Calculated properties

Task: estimate the PBE result for Li3Te4TaO12 [P1] (-2.25% biaxial strain in the (001) plane, other dimensions held).
Answer: electron effective mass m* 1.34 m_e

Task: estimate the HSE06@PBE result for CsSrF3 [Pm-3m] (on the lattice of CsHgF3).
Answer: computed minimum direct band gap 8.673 eV

Q: What does PBE give for GaAlS₃ [Cc] (+1.5% biaxial strain in the (001) plane, other dimensions held)?
A: The electron effective mass m* is 0.40 m_e.

As measured, PtS2 (P-3m1) has a volume of 18.26 Å³/atom (diffraction).
Task: estimate the r2SCAN+rVV10 result for platinum(IV) sulfide [P-3m1] (remark: doubtful: it relaxed to a cell whose proportions differ from the given one's by over 8%).
Answer: mean atomic volume 18.7 A^3/atom

Experiment gives LuAuSn (F-43m) a volume of 23.58 Å³/atom (diffraction).
Task: estimate the rSCAN result for LuAuSn [F-43m].
Answer: mean atomic volume 24.1 A^3/atom

Experiment gives CoO (Fm-3m) a volume of 9.65 Å³/atom (diffraction).
Task: estimate the LAK result for rock-salt cobalt monoxide [Fm-3m] (remark: not the ground state).
Answer: mean atomic volume 9.7 A^3/atom

Task: estimate the PBEsol result for SnCdTe2 [R-3m] (at 3 GPa).
Answer: lattice constant a 4.295 angstrom, c lattice constant 20.62 angstrom, ρ_calc 7.351 g/cm3, average nearest-neighbor distance 2.995 angstrom and mean distance d_avg of the 6 nearest atoms from the Cd site 2.971 angstrom

Q: What does MACE-MPA-0 (machine-learned potential) give for GeTi₂O₆ [C222]?
A: The ΔHf is -2.72 eV per atom.

Q: What does PBE give for a 2D sheet of AuHO₂ (+1.5% uniaxial strain along a shortest lattice vector) (remark: doubtful)?
A: The electron affinity is 5.08 eV.

In experiments on TiO2 (I41/amd), the static permittivity is 31 (anatase, 298 K, at 1 MHz).
Task: estimate the PBE result for anatase TiO2 [I41/amd].
Answer: total (electronic + ionic) dielectric constant 59.4

Q: What does PET-OMat-S (machine-learned potential) give for InGaNAs [P3m1] (+1.2% uniaxial strain along [1-100])?
A: The mean atomic volume is 19.5 A^3/atom.

Task: estimate the PBEsol result for hexagonal zinc(II) selenide (+3% biaxial strain in the (0001) plane).
Answer: strain perpendicular to the (0001) plane -1.802 %